Computed values

AM05 gives LaLi₃PAs in P3m1 (remark: without LO-TO splitting) a highest Γ-point phonon frequency of 458 cm-1.
PBE+D3(BJ) gives ordered Mo₀.₅W₀.₅S₂ in P6̄m2 ((0001) in-plane biaxial strain of +1%) (remark: without LO-TO splitting) a highest Γ-point phonon frequency of 463 cm-1.
MACE-MPA-0 (machine-learned potential) predicts that SnAl₂Cd₃O₈ in Cm (remark: without LO-TO splitting) has a highest Γ-point phonon frequency of 649 cm-1.
PBEsol predicts that LiInO in P4/mmm ((110) in-plane biaxial strain of +4.5%) (remark: without LO-TO splitting) has a highest Γ-point phonon frequency of 444 cm-1.
PBEsol predicts that GeSn2N4 in P21/m (remark: without LO-TO splitting) has a highest Γ-point phonon frequency of 834 cm-1.
PET-MAD-S 1.6 (machine-learned potential) predicts that AlH₂F in P4/mmm (remark: without LO-TO splitting) has a highest Γ-point phonon frequency of 1876 cm-1.
SevenNet-0 (machine-learned potential) predicts that ordered Hg₀.₅Zn₀.₅Te in P3m1 (remark: without LO-TO splitting) has a highest Γ-point phonon frequency of 143 cm-1.
MACE-MPA-0 (machine-learned potential) predicts that B4PN3 in P-43m (remark: without LO-TO splitting) has a highest Γ-point phonon frequency of 842 cm-1.
PBEsol gives wurtzite AlN in P6₃mc ((0001) in-plane biaxial strain of +0.5%) (remark: without LO-TO splitting) a highest Γ-point phonon frequency of 711 cm-1. In experiments on AlN (F-43m), the highest zone-centre phonon is 646 cm⁻¹ (film, infrared spectroscopic ellipsometry).
PBE gives Y2O2Te in I4/mmm (remark: without LO-TO splitting) a highest Γ-point phonon frequency of 500 cm-1.
PET-OMat-S (machine-learned potential) predicts that NiPtFe in P3m1 (remark: without LO-TO splitting) has a highest Γ-point phonon frequency of 278 cm-1.
SevenNet-0 (machine-learned potential) predicts that Hg₆S₂SeTe₃ in Cm (remark: without LO-TO splitting) has a highest Γ-point phonon frequency of 221 cm-1.